Calculations on HfZr<sub>2</sub>N<sub>3</sub> (C2/m, #12) with PBEsol yield a lowest optical phonon at the zone centre (negative if imaginary) of 114.6 cm⁻¹. Calculations on the HfZrC<sub>2</sub>(10-10) surface (R-3m, #166) (5.7 Å film) with PBE yield a mean distance to the nearest neighbour of 2.141 Å, a distance between the film's outermost nuclei of 4.385 Å and a shortest distance between two atoms of 2.126 Å. Calculations on the (100) surface of Co2GeSi (P21) (8.9 Å film) with WC yield a work function of 4.46 eV. Calculations on Mo<sub>2</sub>CoS<sub>4</sub> (C2/m, #12) with PBEsol (remark: doubtful: it includes the strain energy of another functional's geometry) yield an energy of formation of -0.75 eV/atom. Calculations on InGa<sub>2</sub>AlO<sub>6</sub> (R3, #146) with PBE+D3(BJ) (remark: doubtful: it includes the strain energy of another functional's geometry) yield an energy of mixing from Ga3AlO6 and In3AlO6 in the R3 structure of 19.99 meV/atom. Calculations on the LiGaS<sub>2</sub>(110) surface (I-42d, #122) (4.0 Å film) with PBE yield a calculated band gap of 3.11 eV. Experimentally, bulk LiGaS2 (orthorhombic Pna21) has a band gap of 4.15 eV (single crystal, optical absorption). With PBEsol, we obtain for the EuTe(001) surface (Fm-3m, #225) (9.6 Å film) a work function of 3.04 eV. Experimentally, EuTe (Fm-3m) has a work function of 3.6 eV. With PBE, we obtain for the zinc blende GaN(110) surface (F-43m, #216) (8.0 Å film) an electron affinity of 4.32 eV. As measured, GaN (P63mc) has an electron affinity of 4.11 eV (n-type).